First-principles data

When the (11-20) surface of InGaAlP3 in P3m1 (5.9 Å film) is calculated with PBEsol, the surface energy is 0.85 J/m2.
When V<sub>Hf</sub><sup>0</sup> in a sheet of hafnium ditelluride (36-atom supercell, Te-rich conditions) is calculated with PBEsol, the formation energy is 2.16 eV.
We ran MACE-MPA-0 (machine-learned potential) on GeMgS<sub>4</sub>Zn in Imma, No. 74 and found that its bulk modulus is 67 GPa.
We ran PBE+D3(BJ) on As<sub>Sn</sub><sup>0</sup> in AsSbSnZn in R3m, No. 160 (28-atom supercell) and found that its density of states within about 0.4 eV of the Fermi level is 0.133 states/eV per atom.
We ran r²SCAN on BiGeSbTe4 in Cm (remark: doubtful: it includes the strain energy of another functional's geometry) and found that its formation energy is -0.13 eV/atom.
We ran MACE-MPA-0 (machine-learned potential) on a 2D sheet of BaTe<sub>6</sub>Zr in Amm2, No. 38 (1 layer thick) (remark: doubtful: it includes the strain energy of another functional's geometry) and found that its formation energy is -0.69 eV/atom.
Measurements on In2O3 (R-3c) find a volume of 12.61 Å³/atom (diffraction). We ran PBE on Rh2O3(II)-type indium(III) oxide and found that its volume is 12.9 Å³/atom.
We ran PBEsol on a thin film exposing the (11-20) face of CoCu (≈7 Å thick, Co → Ru substitution at the outermost Co sites) and found that its work function is 4.60 eV.
When H<sub>i</sub><sup>0</sup> in CdTe<sub>2</sub>Zn in P3m1, No. 156 (vs. pure elements, 36 atoms/cell) is calculated with MACE-MPA-0 (machine-learned potential), the formation energy is 1.18 eV.
When a 2D sheet of Hf<sub>3</sub>SSe<sub>5</sub> in P31m, No. 157 (2L) is calculated with rev-vdW-DF2, the electron affinity is 5.21 eV.
When a (10-10) slab of NiPdSi in P-62m, No. 189 (5.3 Å thick film) is calculated with PBE, the density of states within about 0.2 eV of the Fermi level is 0.416 states/eV per atom.
We ran PBEsol on O<sub>N</sub> (site 2 of 4) in Hf<sub>3</sub>N<sub>8</sub>Nb<sub>5</sub> in Pmm2, No. 25 (sublattice concentration 1/16) and found that its substitution energy is -1.06 eV.
Experimentally, FeB (Pnma) has an ordered moment of 1.1 μB (for Fe, 4 K, magnetisation). We ran LDA on beta-iron monoboride and found that its density of states within about 0.2 eV of the Fermi level is 0.840 states/eV per atom, its spin polarisation near the Fermi level is -62.83 % and its largest spin moment on one atom is 1.336 μB.
When Ge<sub>2</sub>Si<sub>2</sub>TaTi in C2, No. 5 is calculated with PET-OMAD-S (machine-learned potential) (remark: without LO-TO splitting), the highest zone-center phonon is 367 cm-1.
We ran PBEsol on a neutral Zn vacancy in B2 AuZn in Pm-3m (32-atom cell) and found that its density of states within about 0.4 eV of the Fermi level is 0.247 states/eV per atom.
When MoSSe in P-3m1, No. 164 is calculated with r2SCAN+D3(BJ), the formation energy is -0.89 eV/atom.
When W2MoS5Se in Cm is calculated with PET-MAD-S 1.6+D3(BJ) (machine-learned potential), the bulk modulus is 58 GPa.
When V<sub>In</sub><sup>0</sup> in AlInO<sub>4</sub>Zn in Imma, No. 74 (vs. pure elements, 28 atoms/cell) is calculated with PET-OMat-S (machine-learned potential), the formation energy is 7.36 eV.
In experiments on Ni (fcc, Fm-3m), the mean surface energy is 1.8 J/m². We ran PBE on a (110) slab of nickel (6.1 Å thick film) (remark: doubtful: it includes the strain energy of another functional's geometry) and found that its surface energy is 2.63 J/m2.
Experimentally, SnWO4 (Pnna) has a volume of 13.65 Å³/atom (diffraction). We ran PBEsol on tin tungstate in I4<sub>1</sub>md, No. 109 and found that its volume is 12.4 Å³/atom.
We ran HSE06@PBE on a free-standing 2D crystal of GaAlIn2Se4 (remark: doubtful) and found that its electron affinity is 4.03 eV.
When Mo<sub>i</sub><sup>0</sup> in 2H-molybdenum diselenide in P6<sub>3</sub>/mmc, No. 194 (24-atom supercell, Se-rich conditions) is calculated with PBE+D3(BJ), the formation energy is 4.92 eV.
When Fe<sub>Pt</sub><sup>0</sup> in Fe<sub>6</sub>NiPt in Fm-3m, No. 225 (vs. pure elements, 32 atoms/cell) is calculated with PET-OMat-S (machine-learned potential), the formation energy is 0.89 eV.
When V<sub>Se</sub><sup>0</sup> in potassium selenide in I4/mmm, No. 139 (24-atom supercell at +1.5% (001) epitaxial strain) is calculated with PBEsol, the mean outward shift of the defect site's first shell of neighbours is 0.108 Å and the largest shift of a host atom is 0.108 Å.